We ran r2SCAN meta-GGA on rhombohedral HfZrCN [R3m] and found that its lattice constant a is 3.261 Å, its cell length c is 16.01 Å, its density is 9.996 g/cm^3 and its average nearest-neighbor distance ⟨d_NN⟩ is 2.293 Å. Experimentally, unstrained NaMnAs (P4/nmm) has a volume of 20.87 Å³/atom (diffraction). When NaMnAs [P4/nmm] (+1.2% biaxial strain in the (110) plane) is calculated with MACE-MPA-0+D3(BJ) (machine-learned potential), the volume is 18.2 Å³/atom.